Crystal; Space group; Method; Mean atomic volume [Å^3/atom]; lab value
BaMgCu; P4/nmm; r2SCAN+rVV10; 29.3; -
L12 Pt3Pb; Pm-3m; WC; 17.2; volume 16.71 Å³/atom (diffraction)
Hf₃VPt₄; I4mm; OFR2; 17.2; -
Cu₂SnS₂Se; Imm2; r²SCAN; 21.0; -
RbScO₂; R3̄m; optB88-vdW; 14.8; RbScO2 (P63/mmc): volume 14.63 Å³/atom (diffraction)
SrAgPdGe₂; I4̄m2; WC; 20.5; -
In2Al5Sb7; R3m; GAM; 32.9; -
Y₂CuAl₃; P3m1; MACE-MPA-0 (machine-learned potential); 20.5; -